Calculated properties

hexagonal Cu3FeGa4O9 (P-6m2) / r2SCAN+U / formation energy from the elements -1.6 eV atom⁻¹
rhombohedral Mg4Co4MnAl4Ge3O24 (R-3) / DFT-r2SCAN / magnetic moment 0.0 μB per atom
monoclinic Zn3Sb2P4 (P21/c) / r2SCAN+rVV10 / magnetic moment 0.0 μB per atom
rhombohedral RbSr2AsI2 (R-3m) / DFT-r2SCAN / volume per atom 40 Å³ per atom
monoclinic CsInTe2 (C2/c) / DFT-HSE06 / calculated Eg (direct) 2.31 eV
rhombohedral ZnGa2TiO6 (R-3m) / DFT-r2SCAN / magnetic moment 0.0 μB per atom
orthorhombic Li5InO4 (Pmmn) / DFT-r2SCAN / ρ_calc 3.34 g cm⁻³ / decomposition energy ΔEd (compound minus competing phases) 79 meV atom⁻¹ / cohesive energy of the solid 4.05 eV atom⁻¹
monoclinic LaBiSbO6 (C2/c) / r2SCAN+rVV10 / volume per atom 14 Å³ per atom
tetragonal HoOBr (P4/nmm) / r2SCAN+rVV10 / formation energy from the elements -3.3 eV atom⁻¹
Y2Fe3Ru (R-3m), double counting: fixed, bands: r2scan, kelvin: 600 / r2SCAN+DMFT at 600 K with a fixed double counting, paramagnetic / DMFT bandgap Eg in the PM phase 0.0 eV / largest PM-state long-lived site magnetic moment along one axis calculated with DMFT 1.10 μB / largest DMFT instantaneous local moment m_inst along the spin quantisation axis 2.08 μB
tetragonal Cr4Pd (I4/m) / optB86b-vdW / calculated bandgap energy 0.0 eV
monoclinic SrZnS2 (C2/c) / DFT-r2SCAN / magnetic moment 0.0 μB per atom
triclinic Ir2O3 (P-1) / DFT-r2SCAN / formation energy from the elements -0.8 eV atom⁻¹
orthorhombic Sr5P2O2 (Pnma) / DFT-r2SCAN / ρ_calc 3.78 g cm⁻³ / decomposition energy ΔEd (compound minus competing phases) 37 meV atom⁻¹ / cohesive energy of the solid 4.39 eV atom⁻¹
SmBiMoO5 (P-1) / r2SCAN+rVV10 / ρ_calc 7.26 g cm⁻³ / decomposition energy ΔEd (compound minus competing phases) 65 meV atom⁻¹ / density of states at the Fermi level 0.19 per eV per atom
orthorhombic (ClO2F)(ClO3F) (P212121) / r2SCAN+rVV10 / shear modulus G 3 GPa / Young's modulus 7 GPa
V2Si2O7 (P-1) / r2SCAN+U / bulk modulus B 175 GPa
Ag2Mg2SiO5 (I4/mcm) / DFT-r2SCAN / magnetic moment 0.0 μB per atom
triclinic MgSO3·5H2O (P1) / DFT-HSE06 / calculated Eg (direct) 6.69 eV
orthorhombic Lu2Ni9Al (Cmmm), (011) face / DFT-r2SCAN / γ_surf 2.2 J/m2
monoclinic Pd5B (P21/c) / DFT-r2SCAN / shear modulus G 44 GPa / Young's modulus 121 GPa
trigonal ScAl4Bi4 (P-3m1) / r2SCAN+rVV10 / formation energy from the elements 0.1 eV atom⁻¹
monoclinic RhTiS3 (P21/m) / PET-MAD, harmonic, on a structure that the potential relaxed and DFT didn't / lowest zone-center optical phonon frequency (MLIP, imaginary shown as negative) 112 1/cm / highest Γ-point phonon frequency without LO-TO splitting (machine-learning potential) 370 1/cm / lowest phonon frequency at cell-doubling wavevectors from a machine-learning potential (negative if imaginary) 43 1/cm / wavenumber of the largest imaginary mode from a machine-learned force field (written as negative, 0 if absent) 0 1/cm / highest phonon frequency from a machine-learned interatomic potential 375 1/cm / mean phonon frequency ⟨ω⟩ (MLIP) 234 1/cm
hexagonal Sc4ZrN2 (P63/mmc) / DFT-r2SCAN / maximum on-site magnetic moment 0.15 μB / μ0M 0.00 T / Fermi-level spin polarization magnitude 0.00 % / ferromagnetic stabilization energy relative to the lowest competing magnetic order -25 meV per magnetic atom
tetragonal HfSi3 (I4/mmm) / DFT-r2SCAN / formation energy from the elements 0.0 eV atom⁻¹
rhombohedral Sb2Po2Te (R-3m), (0001) face / r2SCAN+rVV10 / ionization potential 4.6 eV
c-BAs / DFT-HSE06 / calculated bandgap energy 1.8 eV; vs experiment: band gap 1.82 eV (cubic (zinc blende), single crystal, 300 K, UV-visible absorption)
orthorhombic MnCo2B2 (Cmmm) / DFT-r2SCAN (remark: the magnetic order is undecided) / maximum on-site magnetic moment 3.62 μB / μ0M 0.00 T / Fermi-level spin polarization magnitude 0.00 % / ferromagnetic stabilization energy relative to the lowest competing magnetic order -2 meV per magnetic atom
rhombohedral Mg3Fe9O15N (R3m) / DFT-r2SCAN / magnetic moment 0.9 μB per atom
tetragonal FeAg (P4/mmm), double counting: fixed, bands: pbesol, kelvin: 600 / PBEsol+DMFT at 600 K with a fixed double counting, paramagnetic / DMFT bandgap Eg in the PM phase 0.0 eV / largest PM-state long-lived site magnetic moment along one axis calculated with DMFT 2.67 μB / largest DMFT instantaneous local moment m_inst along the spin quantisation axis 2.81 μB
SrGa2O3Cl2 (P-3) / r2SCANh / calculated Eg (direct) 4.35 eV / calculated Eg^SOC 4.17 eV / ρ_calc 4.57 g cm⁻³ / decomposition energy ΔEd (compound minus competing phases) 130 meV atom⁻¹
LaNdMn2As2Te2 (P21/m), (001) surface / r2SCAN+rVV10 (remark: 4f levels left out) / ionization potential 5.5 eV